Simulation summary

We ran r2SCAN+D3(BJ) on SrMg2As2 [P-3m1] and found that its computed direct band gap is 2.291 eV.
When Al2BSb3 [I-4m2] is calculated with HSE06@PBE, the computed direct band gap is 0.685 eV.
We ran HSE06@PBE on wurtzite zinc sulfide [P6_3mc] (external pressure of 5 GPa) and found that its computed direct band gap is 3.760 eV. When ZnS (2H, P63mc) at ambient pressure is measured, the band gap is 3.91 eV (2 K, gap at Gamma).
We ran HSEsol on lanthanum aluminate [P-6m2] and found that its computed direct band gap is 3.551 eV. In the lab, LaAlO3 (perovskite, R-3c) shows a band gap of 5.6 eV.
When InAl2BN4 [P-42m] (+2% uniaxial strain along [001], other dimensions held) is calculated with PBE0@PBE, the computed direct band gap is 3.882 eV.
We ran PBE0 on Ruddlesden-Popper Sr2TiO4 [I4/mmm] (-0.5% uniaxial strain along [001]) and found that its computed direct band gap is 4.409 eV.
When α-GeTe [R3m] (at 4 GPa) is calculated with B3PW91, the computed direct band gap is 1.103 eV.
We ran GW (G0W0@PBE) on wurtzite AlN [P63mc] (at 3 GPa) and found that its computed direct band gap is 5.792 eV. Experimentally, AlN (wurtzite, P63mc) at ambient pressure has a band gap of 6.2 eV (300 K, direct).
We ran PBEsol on ZnHgS2 [R3m] (fixed CdZnS2 cell) and found that its computed direct band gap is 0.386 eV.
We ran HSE06@PBE on rock-salt SrSe [Fm-3m] (-3% biaxial strain in the (001) plane) and found that its computed direct band gap is 3.545 eV. In experiments on unstrained SrSe (NaCl structure, Fm-3m), the smallest direct gap is 4.47 eV (2 K, at X).
When hexagonal sodium antimonide (biaxially strained by -1% in the (0001) plane) is calculated with PBE0@PBE, the computed direct band gap is 1.638 eV. Experimentally, unstrained Na3Sb (α, P63/mmc) has a band gap of 1.1 eV.
When rhombohedral perovskite potassium niobate (external pressure of 6 GPa) is calculated with GW (G0W0@PBE), the computed direct band gap is 3.952 eV.
When SnCN2 [R-3m] is calculated with LDA, the computed direct band gap is 1.219 eV.
We ran PBE on diamond (carbon) and found that its computed direct band gap is 5.622 eV. Experimentally, it has a smallest direct gap of 7.35 eV (diamond).
We ran GW (G0W0@PBE) on boron nitride [F-43m] (uniaxial strain ε = -2.4% along [110]) and found that its computed direct band gap is 10.65 eV. Experiment gives BN (hexagonal (layered), P63/mmc) a smallest direct gap of 6.42 eV (film, 300 K, photocurrent excitation spectroscopy).
When wurtzite zinc oxide [P6_3mc] (biaxially strained by -1.6% in the (0001) plane) is calculated with HSE06@PBE, the computed direct band gap is 2.567 eV. When unstrained ZnO (wurtzite, P63mc) is measured, the band gap is 3.35 eV (300 K, direct).
When antifluorite rubidium oxide [Fm-3m] is calculated with HSE06@PBE, the computed direct band gap is 3.649 eV.
When cuprous oxide [Pn-3m] is calculated with r2SCAN, the computed direct band gap is 0.770 eV. When it is measured, the band gap is 2.2 eV (0 K).
We ran HSE06 on wurtzite boron phosphide (biaxially strained by -2.4% in the (11-20) plane) and found that its computed direct band gap is 3.259 eV. Experiment gives BP (F-43m) a smallest direct gap of 4.25 eV (film, photo- and electroreflectance).
We ran GW (G0W0@PBEsol) on rock-salt magnesium sulfide [Fm-3m] (+3% axial strain along [110] at fixed cross-section) and found that its computed direct band gap is 4.757 eV.
We ran PBE on AlB2N2P [I-4m2] (uniaxial strain ε = -3.6% along [100]) and found that its computed direct band gap is 0.794 eV.
We ran PBE on ZrO2 [P42/nmc] (at 7.5 GPa) and found that its computed direct band gap is 4.154 eV. Experimentally, ZrO2 (tetragonal, P42/nmc) has a smallest direct gap of 5.87 eV (film, nanostructure, 5 nm layers in Al2O3 nanolaminate, Al2O3 absorption subtracted, optical transmission and reflection).
When zinc-blende aluminum phosphide (biaxially strained by -1.6% in the (110) plane) is calculated with GW (G0W0@LDA), the computed direct band gap is 4.019 eV. Measurements on unstrained AlP (zincblende, F-43m) find a smallest direct gap of 3.62 eV (298 K).
We ran HSE06 on zinc-blende InAs [F-43m] (at 3 GPa) and found that its computed direct band gap is 0.503 eV. In experiments on InAs (F-43m) at ambient pressure, the band gap is 0.35 eV (bulk).
We ran WC on spinel cadmium aluminate [Fd-3m] and found that its computed direct band gap is 2.706 eV.
We ran PBE+D4 on zinc-blende gallium arsenide (-4.5% equibiaxial strain in (001), other strain components zero) and found that its computed direct band gap is 1.067 eV. In the lab, unstrained GaAs (sphalerite, F-43m) shows a band gap of 1.42 eV (298 K).
When AlGaN2 [P3m1] is calculated with PBE+D3, the computed direct band gap is 2.698 eV.
We ran SCAN on RhCuO2 [R-3m] (fixed CuAlO2 cell) and found that its computed direct band gap is 1.677 eV.
When calcium carbide [I4/mmm] (external pressure of 15 GPa) is calculated with HSE06@PBE, the computed direct band gap is 3.092 eV.
We ran GW (G0W0@PBEsol) on Al3GaN4 [P3m1] and found that its computed direct band gap is 4.838 eV. In experiments on Al0.75Ga0.25N (alloy, wurtzite, P63mc), the band gap is 5.25 eV (film, 300 K, deep-UV photoluminescence).
We ran PBEsol on GaAl2P2As [P3m1] (+2% biaxial strain in the (0001) plane) and found that its computed direct band gap is 1.189 eV.
When GaBAs2 [R3m] (+3% uniaxial strain along [0001]) is calculated with LDA (remark: doubtful: the gap is so narrow that the bands may be crossed or inverted), the computed direct band gap is 0.311 eV.